Simulation summary

r2SCAN meta-GGA gives Cr₃Fe₂Pt (P3m1, trigonal) (remark: doubtful) a ΔE_f of 0.3 eV atom⁻¹.

HSE06 hybrid DFT predicts that Mn₆S₄SeTe (Cm, monoclinic) (remark: not the ground state) has a net spin moment of 2.5 μB/atom.

HSE06 hybrid DFT gives zinc tungstate (Pnc2, orthorhombic) a calculated density of 7.763 g/cc and a mean nearest-neighbour distance of 1.867 Å. In the lab, ZnWO4 (sanmartinite (wolframite type), P2/c) shows a density of 7.872 g/cm³ (298 K, X-ray density, X-ray diffraction).

MEAM (force field) gives V5Ni (P63/mmc) (+3.6% shear strain between [1-100] and [0001]) an E_strained − E_unstrained of 0.732 meV/atom and a tangential stress of 0.495 GPa.

TM gives Zr₂ScN (P6₃/mmc, hexagonal) (remark: doubtful: it includes the strain energy of another functional's geometry) a ΔE_f of -0.9 eV atom⁻¹.

HSE06 hybrid DFT gives V₂TeSe₆ (C2/m, monoclinic) a calculated bandgap of 0.0 eV.

revTPSS gives Hf3Sc3Rh4In6 (Amm2) (remark: doubtful: it includes the strain energy of another functional's geometry) a ΔE_f of -0.6 eV atom⁻¹.

DFT (PBEsol) predicts that Ti₂Co₈Zn₃InGa₂ (I4/mmm, tetragonal) (lattice parameters set to Ti₂Rh₈Zn₃InGa₂ values) has a calculated bandgap of 0.0 eV.

HSE06 hybrid DFT predicts that Ti2CoAu (P4/mmm) has a calculated bandgap of 0.0 eV.

DFT (PBEsol) predicts that Fe5Ni6Ga (C2/m) has a lowest zone-center optical phonon frequency (negative if imaginary) of 118.4 cm-1.

DFT (PBEsol) gives Co₇Ir (P4/mmm, tetragonal) a calculated density of 11.26 g/cc, a mean nearest-neighbour distance of 2.418 Å, a unit cell dimension a of 4.084 Å, a c lattice constant of 5.346 Å and a mean first-shell distance ⟨R⟩ for the Co site of 2.549 Å.

SevenNet-0 (machine-learned potential) gives CsK3S2 (P-4m2) a cell volume per atom of 38 Å^3/atom.

r2SCAN meta-GGA gives In₃TiCu₂O₆ (C2/m, monoclinic) (remark: doubtful) a net spin moment of 0.1 μB/atom.

r2SCAN meta-GGA predicts that Pt₃AgCu₂Al₂ (Pmmm, orthorhombic) has a ΔE_f of -0.6 eV atom⁻¹.

DFT (PBEsol) predicts that CdMoIr₂ (P4/mmm, tetragonal) has a compression modulus of 237 GPa.

HSE06 hybrid DFT predicts that BeZnSi2As4 (P1) has a calculated density of 4.427 g/cc, a mean nearest-neighbour distance of 2.313 Å, a unit cell dimension a of 6.640 Å, a cell length b of 6.643 Å and a c lattice constant of 12.22 Å.

MACE-MPA-0 (machine-learned potential) gives Ge₅Si₇C₄ (Pm, monoclinic) (-1% uniaxial deformation along [001]) an E_strained − E_unstrained of 0.504 meV/atom and a uniaxial stress σ (positive in tension) of -1.026 GPa.

HSE06 hybrid DFT gives SrCaZnP₂ (Cmc2₁, orthorhombic) (-3% (001) biaxial strain) a cell volume per atom of 23 Å^3/atom.

r²SCAN+D3(BJ) gives S (R-3m) a cell volume per atom of 22 Å^3/atom. In experiments on S (Fddd), the volume is 25.76 Å³/atom (298 K, diffraction).

HSE06 hybrid DFT predicts that AuCu₂InSn₄ (P3̄m1, trigonal) has a ΔE_f of 0.0 eV atom⁻¹.

PBEsol+SOC predicts that BaSr₂S₃ (C2/m, monoclinic) has a cell volume per atom of 28 Å^3/atom.

MACE-MPA-0 (machine-learned potential) predicts that La₂PAs (P4/mmm, tetragonal) has a cell volume per atom of 29 Å^3/atom.

HSE06+D3(BJ) predicts that C₇H₈Se (P2₁, monoclinic) (at 2 GPa) has a cell volume per atom of 9 Å^3/atom.

r2SCAN meta-GGA gives SnSiAs2 (I-42d) a cell volume per atom of 24 Å^3/atom.

MACE-MPA-0 (machine-learned potential) predicts that Sn3Ge12C (P3m1) has a cell volume per atom of 24 Å^3/atom.

SevenNet-0 (machine-learned potential) gives Cs₂RuCl₂Br₄ (I4/mmm, tetragonal) (remark: doubtful: it relaxed to a cell whose proportions differ from the given one's by over 8%) a lowest zone-center optical phonon frequency (negative if imaginary) of 17.21 cm-1.

PET-MAD-S 1.6 (machine-learned potential) predicts that In₂Ga₃P₄Sb (Cm, monoclinic) has a cell volume per atom of 24 Å^3/atom.

DFT (PBEsol) gives cesium monouranate (I4/mmm, tetragonal) an ε(0) of 12.

DFT (PBEsol) predicts that Hf2Zr2CN3 (P3m1) (at 4.5 GPa) has an average DOS within approximately ±0.2 eV of the Fermi level of 0.255 states/eV per atom.

DD-RSH-CAM predicts that antimonselite (antimony triselenide) has a calculated E_g^dir of 1.370 eV. In experiments on it, the smallest direct gap is 1.17 eV (orthorhombic, 298 K).

DFT (PBEsol) predicts that MgCdCoAs₂O₈ (P1, triclinic) (+0.8% (001) biaxial strain) has a net spin moment of 0.2 μB/atom.

r2SCAN meta-GGA predicts that NdYIn₂Al₄ (P4/mmm, tetragonal) (remark: without LO-TO splitting) has a highest Γ-point phonon frequency of 265 cm-1.